{"compound": "Al4CuMn", "space_group": "I422, No. 97", "method": "SevenNet-0 (machine-learned potential)", "V/N [Å³ per atom]": 15.2}
{"compound": "GeSiO4", "space_group": "P321, No. 150", "system": "ε_biax = -0.8% in the (0001) plane", "method": "PBE", "V/N [Å³ per atom]": 17.1}
{"compound": "ZnNaHF2", "space_group": "Pmmm, No. 47", "method": "SevenNet-0 (machine-learned potential)", "remark": "without LO-TO splitting", "highest Γ-point phonon frequency [cm^-1]": 1855}
{"compound": "2H-GaSb", "measured": "GaSb (zinc blende, F-43m): highest zone-centre phonon = 225.6 cm⁻¹ (Raman scattering)", "method": "PET-OMat-S+D3(BJ) (machine-learned potential)", "remark": "without LO-TO splitting", "highest Γ-point phonon frequency [cm^-1]": 221}
{"compound": "BaGe4", "space_group": "I4/mmm, No. 139", "method": "PBEsol", "E_form [eV/atom]": -0.30}
{"compound": "Ni5Pt3Si8", "space_group": "Cm, No. 8", "method": "PBE", "a-axis length [Å]": 11.66, "b-axis lattice constant [Å]": 6.904, "c lattice constant [Å]": 5.348, "calculated density [g/cc]": 8.510, "mean nearest-neighbour (NN) spacing [Å]": 2.332, "cell angle beta (conventional cell) [degrees]": 90.30}
{"compound": "MoSe2", "system": "two-dimensional structure, under an in-plane biaxial strain of +1%", "method": "HSE06@PBE", "theoretical energy gap [eV]": 1.96}
{"compound": "Co3Ta", "space_group": "Pm-3m, No. 221", "system": "with the lattice vectors of FeCo3", "method": "PBEsol", "magnetization M [Bohr magnetons per atom]": 0.00}
{"compound": "Rh", "space_group": "Fm-3m", "measured": "bulk modulus = 275 GPa (fcc)", "method": "r2SCAN", "incompressibility [GPa]": 282}
{"compound": "NbSiC2", "space_group": "Ima2, No. 46", "method": "PBEsol", "remark": "doubtful: it includes the strain energy of another functional's geometry", "energy relative to the R3m ordering [meV per atom]": 50.44}
{"compound": "VTi3O8", "space_group": "Cm, No. 8", "method": "MACE-MPA-0 (machine-learned potential)", "V/N [Å³ per atom]": 11.7}
{"compound": "GaScCaC2", "space_group": "P-4m2, No. 115", "method": "GW (G0W0@PBE)", "theoretical energy gap [eV]": 1.23}